Q: What does GGA-PBE give for ZrSi3O8 (space group No. 10)?
A: The lattice constant a is 4.380 Å, the lattice constant b is 2.831 Å, the lattice constant c is 8.935 Å, the density is 4.549 g/cm³, the mean distance to the nearest neighbour is 1.835 Å and the β of the conventional cell is 90.20 °.

Task: estimate the PBE+D3(BJ) result for Mo2S3Te (space group P3m1).
Answer: lattice constant a 3.231 Å, lattice constant c 12.46 Å, density 6.132 g/cm³ and mean distance to the nearest neighbour 2.458 Å

Task: estimate the GGA-PBEsol result for InP.
Answer: lattice constant a 5.879 Å, density 4.766 g/cm³, mean distance to the nearest neighbour 2.546 Å, shortest distance from P to its first shell of neighbours 2.546 Å and longest distance from P to its first shell of neighbours 2.546 Å
In the lab, it shows a = 5.869 Å (zincblende, table headed low temperature) and a density of 4.79 g/cm³ (theoretical density).

Q: What does GGA-PBEsol give for Sn8STe7 (space group No. 47) (-3% biaxial strain in the (100) plane)?
A: The lattice constant a is 4.484 Å, the lattice constant b is 8.498 Å, the lattice constant c is 12.07 Å, the density is 6.768 g/cm³, the mean distance to the nearest neighbour is 2.984 Å and the shortest distance from Sn to its first shell of neighbours is 2.853 Å.

Q: What does GGA-PBEsol give for galena (PbS) (at 8 GPa)?
A: The lattice constant a is 5.696 Å, the density is 8.601 g/cm³, the mean distance to the nearest neighbour is 2.848 Å, the shortest distance from Pb to its first shell of neighbours is 2.848 Å, the longest distance from Pb to its first shell of neighbours is 2.848 Å and the change in volume is -10.13 %.
Experimentally, PbS (Fm-3m) at ambient pressure has a = 5.94 Å (295 K, synchrotron X-ray powder diffraction). Experimentally, PbS (cubic, Fm-3m) at ambient pressure has a density of 7.61 g/cm³.

Q: What does GGA-PBEsol give for Nb3TaO8 (space group No. 65)?
A: The lattice constant a is 6.959 Å, the lattice constant b is 6.967 Å, the lattice constant c is 5.773 Å, the density is 6.973 g/cm³ and the mean distance to the nearest neighbour is 2.012 Å.

Task: estimate the GGA-PBEsol result for Tl3ClBr2 (space group No. 187).
Answer: lattice constant a 4.424 Å, lattice constant c 11.98 Å, density 6.614 g/cm³ and mean distance to the nearest neighbour 3.225 Å

Q: What does r2SCAN meta-GGA give for Na5F3Cl2 (space group No. 166) (at 3 GPa)?
A: The lattice constant a is 3.474 Å, the lattice constant c is 42.13 Å, the density is 2.748 g/cm³, the mean distance to the nearest neighbour is 2.397 Å and the mean distance from the Na site to its 6 nearest neighbours is 2.457 Å.

Task: estimate the GGA-PBEsol result for LaPbBaPO6 (space group No. 216).
Answer: lattice constant a 8.136 Å, density 7.529 g/cm³, mean distance to the nearest neighbour 2.025 Å, shortest distance from P to its first shell of neighbours 1.734 Å and longest distance from P to its first shell of neighbours 1.734 Å

Q: What does GGA-PBEsol give for VTaN2 (space group No. 123) (at 5 GPa)?
A: The lattice constant a is 3.000 Å, the lattice constant c is 4.231 Å, the density is 11.33 g/cm³, the mean distance to the nearest neighbour is 2.115 Å, the shortest distance from Ta to its first shell of neighbours is 2.115 Å and the longest distance from Ta to its first shell of neighbours is 2.121 Å.

Q: What does GGA-PBEsol give for ZrPbO3 (space group No. 62) (+2% uniaxial strain along [010])?
A: The lattice constant a is 5.803 Å, the lattice constant b is 8.389 Å, the lattice constant c is 5.765 Å, the density is 8.199 g/cm³, the mean distance to the nearest neighbour is 2.186 Å and the shortest distance from Zr to its first shell of neighbours is 2.093 Å.
Measurements on unstrained ZrPbO3 (Pbam) find a density of 8.3 g/cm³.

Task: estimate the GGA-PBE result for Hf2Ti2CN3 (space group Pmm2) (-1.5% biaxial strain in the (010) plane).
Answer: lattice constant a 3.088 Å, lattice constant b 4.486 Å, lattice constant c 6.159 Å, density 9.862 g/cm³, mean distance to the nearest neighbour 2.151 Å and shortest distance from C to its first shell of neighbours 2.152 Å

Task: estimate the GGA-PBEsol result for c-BP.
Answer: lattice constant a 4.521 Å, density 3.003 g/cm³, mean distance to the nearest neighbour 1.958 Å and shortest distance from B to another atom 1.958 Å
Experimentally, it has a = 4.538 Å (zinc blende, single crystal, 100 K, single-crystal XRD) and a density of 2.97 g/cm³ (cubic, theoretical density).

Q: What does GGA-PBEsol give for TiZrGe2 (space group No. 51) (+1% biaxial strain in the (001) plane)?
A: The lattice constant a is 7.665 Å, the lattice constant b is 3.859 Å, the lattice constant c is 4.663 Å, the density is 6.847 g/cm³, the mean distance to the nearest neighbour is 2.721 Å and the shortest distance from Ti to its first shell of neighbours is 2.721 Å.

Task: estimate the GGA-PBEsol result for Ga4InAs5 (space group No. 160) (at 4 GPa).
Answer: lattice constant a 3.987 Å, lattice constant c 49.01 Å, density 5.673 g/cm³, mean distance to the nearest neighbour 2.421 Å, shortest distance from In to its first shell of neighbours 2.522 Å and longest distance from In to its first shell of neighbours 2.577 Å

Task: estimate the GGA-PBE result for MnErGe (space group No. 62).
Answer: lattice constant a 6.967 Å, lattice constant b 4.109 Å and lattice constant c 7.910 Å
Measurements on it find a = 6.979, b = 4.079, c = 8.091 Å (diffraction, on the paper's own axes).

Task: estimate the GGA-PBEsol result for Ga2PN (space group P-4m2) (P222 order).
Answer: lattice constant a 3.515 Å, lattice constant c 4.985 Å, density 4.973 g/cm³ and mean distance to the nearest neighbour 2.100 Å

Task: estimate the GGA-PBEsol result for Cd2MgTe3 (space group No. 156) (-1% biaxial strain in the (0001) plane).
Answer: lattice constant a 4.538 Å, lattice constant c 11.29 Å, density 5.213 g/cm³, mean distance to the nearest neighbour 2.789 Å, shortest distance from Te to its first shell of neighbours 2.776 Å and longest distance from Te to its first shell of neighbours 2.810 Å

Task: estimate the GGA-PBEsol result for ZrTiO4 (space group P21/m).
Answer: lattice constant a 5.275 Å, lattice constant b 3.379 Å, lattice constant c 7.425 Å, density 5.248 g/cm³, mean distance to the nearest neighbour 1.977 Å and β of the conventional cell 103.8 °
In the lab, ZrTiO4 (orthorhombic, Pbcn) shows a density of 5.15 g/cm³ (theoretical density from unit cell).

Q: What does GGA-PBEsol give for SnSi3C2Ge2 (space group No. 25)?
A: The lattice constant a is 3.192 Å, the lattice constant b is 3.792 Å, the lattice constant c is 10.80 Å, the density is 4.729 g/cm³ and the mean distance to the nearest neighbour is 2.074 Å.

Q: What does r2SCAN+rVV10 give for 2H-MoTe2?
A: The lattice constant a is 3.546 Å, the lattice constant c is 14.21 Å, the density is 7.539 g/cm³, the mean distance to the nearest neighbour is 2.724 Å, the shortest distance from Te to its first shell of neighbours is 2.724 Å and the longest distance from Te to its first shell of neighbours is 2.724 Å.
When it is measured, a = 3.52, c = 13.97 Å (hexagonal) and the density is 7.7 g/cm³.

Task: estimate the GGA-PBE result for Fe2LaBSi (space group No. 63).
Answer: lattice constant a 4.084 Å, lattice constant b 10.68 Å and lattice constant c 6.877 Å

Task: estimate the GGA-PBEsol result for TaSiC2 (space group P63mc) (+2.25% biaxial strain in the (0001) plane).
Answer: lattice constant a 3.262 Å, lattice constant c 10.91 Å, density 7.698 g/cm³, mean distance to the nearest neighbour 1.972 Å, shortest distance from Ta to its first shell of neighbours 2.057 Å and longest distance from Ta to its first shell of neighbours 2.139 Å

Task: estimate the r2SCAN meta-GGA result for Sn2Si (space group No. 74).
Answer: lattice constant a 4.333 Å, lattice constant b 4.380 Å, lattice constant c 18.73 Å, density 4.961 g/cm³, mean distance to the nearest neighbour 2.634 Å and shortest distance from Sn to its first shell of neighbours 2.633 Å